Simulation summary

[MACE-MPA-0 (machine-learned potential)] Cu2O (P4_2/mnm, No. 136): volume = 11 Å³/atom [measured: Cu2O (Pn-3m): volume = 12.96 Å³/atom (diffraction)]